Simulation summary

We ran DFT (r2SCAN) on monoclinic Cd2HgO3 [C2/m] and found that its V/N is 13.6 Å³/atom.
We ran WC on hcp Hf [P63/mmc] and found that its V/N is 21.8 Å³/atom. Measurements on it find a volume of 22.38 Å³/atom (diffraction).
We ran DFT-PBEsol on cubic NiTa [Pm-3m] and found that its D(E) averaged from about 0.2 eV below to about 0.2 eV above E_F is 1.315 states/eV per atom.
When tetragonal GeMgRb2S4 [I-42m] is calculated with hybrid DFT (HSE06), the ΔH_f is -1.11 eV/atom.
We ran hybrid DFT (HSE06) on tetragonal BiGa3Te2 [I4/mmm] and found that its calculated E_gap is 0.00 eV.
We ran vdW-DF2 on trigonal Br6CdCrTl [P312] and found that its electron band mass is 0.94 m₀.
We ran DFT (LDA) on a two-dimensional crystal of ZnCl2 (zinc chloride) (-0.75% equibiaxial in-plane strain) and found that its strain-induced change in total energy is 0.834 meV atom⁻¹ and its average in-plane stress (tensile positive) is -0.523 N/m.
We ran HSE12s on cubic SnTi3 [Pm-3m] (under biaxial strain of -0.8% in the (001) plane) and found that its V/N is 17.8 Å³/atom.
We ran mBEEF on Hg3RbK2Bi2 [P3m1] and found that its D(E) averaged from about 0.2 eV below to about 0.2 eV above E_F is 0.333 states/eV per atom.
When orthorhombic PSY [Pnma] is calculated with PET-OMAD-S (machine-learned potential), the V/N is 18.9 Å³/atom.
When triclinic C20H20F6O4PS12 [P-1] (uniaxial strain ε = -1.5% along [010]) is calculated with r²SCAN+D4, the V/N is 11.7 Å³/atom. Experimentally, unstrained C20H20F6O4PS12 (P-1) has a volume of 12.20 Å³/atom (293 K, diffraction).
We ran SevenNet-l3i5 (machine-learned potential) on cubic CaCu3Te4 [P-43m] and found that its Voigt–Reuss–Hill shear modulus is 11.26 GPa, its VRH Young's modulus is 30.86 GPa, its second-order elastic constant C11 is 59.15 GPa, its second-order elastic constant C12 is 30.12 GPa, its second-order elastic constant C44 is 9.48 GPa and its Poisson's ratio (Voigt–Reuss–Hill average) is 0.371.